Zr$_3$IrNi$_2$Zn$_3$ in P$\bar{6}$2m by HSE -> energy of formation -0.48 eV/atom
K$_2$Li$_2$SnTe$_4$ in Fmm2, +3.6% biaxial strain in the (001) plane, other dimensions held by r2SCAN+D3(BJ)-ATM -> computed smallest direct gap 1.609 eV
CaMnCl6 in C2 by PBEsol+DMFT -> largest lasting moment of a d shell in the paramagnet 3.233 μB, largest instantaneous moment of a d shell 3.442 μB
Mo$_2$AuC in P6$_3$/mmc by GGA-PBEsol -> volume 13.7 Å³/atom
CaO in F$\bar{4}$3m by MACE-MPA-0 (machine-learned potential) -> volume 18.5 Å³/atom; vs measured: CaO (Fm-3m): volume 13.94 Å³/atom (298 K, diffraction)
As3PTe6 in Pm by HSE12s (remark: doubtful: the cells may differ in a second way, such as a distortion that only some of them made, so their differences needn't come from the stated change) -> computed band gap 0.30 eV
BeZn$_2$STe$_2$ in P6$_3$mc by r2SCAN+D3(BJ)-ATM -> volume 23.2 Å³/atom
InAl$_2$P$_2$As in Cm by B1WC -> computed smallest direct gap 2.455 eV
HfWSn in I4/mmm by GGA-PBEsol -> volume 19.7 Å³/atom
BaLaNO in R3m by MACE-MPA-0 (machine-learned potential) -> energy of formation -1.96 eV/atom
Zr$_2$SnS$_6$ in C2/m by optB88-vdW -> computed band gap 0.70 eV
Nb$_4$C$_3$ in I4/mmm by HSE -> computed band gap 0.00 eV
HfGeO4 in Cmmm by GW (G0W0 from r2SCAN) -> computed smallest direct gap 3.718 eV
Nb$_2$CrMn in Fm$\bar{3}$m by PET-OMat-S (machine-learned potential) -> volume 14.7 Å³/atom
La$_2$YNi$_2$ in Cmmm by BEEF-vdW -> density of states within about 0.2 eV of the Fermi level 0.866 states/eV per atom, Drude plasma energy (mean over directions) 2.987 eV, resistivity times mean free path, ρλ (mean over directions) 20.24 10⁻¹⁶ Ω m²
AgAuZnCl$_4$ in I$\bar{4}$ by WC (remark: doubtful: it includes the strain energy of another functional's geometry) -> energy of mixing from Ag2ZnCl4 and Au2ZnCl4 in the I-4 structure -20.35 meV/atom
Ag$_2$CdSiSeTe$_3$ in Cm, -3.6% biaxial strain in the (100) plane, other dimensions held by PET-OMat-S (machine-learned potential) -> lowest optical phonon at the zone centre (negative if imaginary) 14.44 cm⁻¹
Ti$_2$IrRh$_3$Sn$_2$ in C222 by PET-MAD-S 1.6 (machine-learned potential) -> energy of formation -0.74 eV/atom
Sc3As2 in R-3m by optB88-vdW -> volume 22.7 Å³/atom; vs measured: Sc3As2 (Pnma): volume 20.49 Å³/atom (diffraction)
Al$_2$PSb in R3m by PBEsol on HSE06 bands + SOC -> electron mobility at 300 K (mean over directions) 917.4 cm²/(V s), electron mobility at 300 K (in the basal plane) 1017 cm²/(V s), electron mobility at 300 K (along c) 718.3 cm²/(V s), electron mobility at 300 K (in the strained plane, on average) 1017 cm²/(V s), electron mobility at 300 K (normal to the strained plane) 718.3 cm²/(V s)
Si3Ge3N8 in R-3m by HSE -> computed smallest direct gap 4.230 eV
Sc2TiRh3 in P4/mmm by DFT-LDA -> energy of formation -0.92 eV/atom
TiCuRhGa in F$\bar{4}$3m by GGA-PBEsol -> bulk modulus 182 GPa
NiAlGe in F$\bar{4}$3m, +2.4% uniaxial strain along [110] by HSE -> lowest optical phonon at the zone centre (negative if imaginary) 197.8 cm⁻¹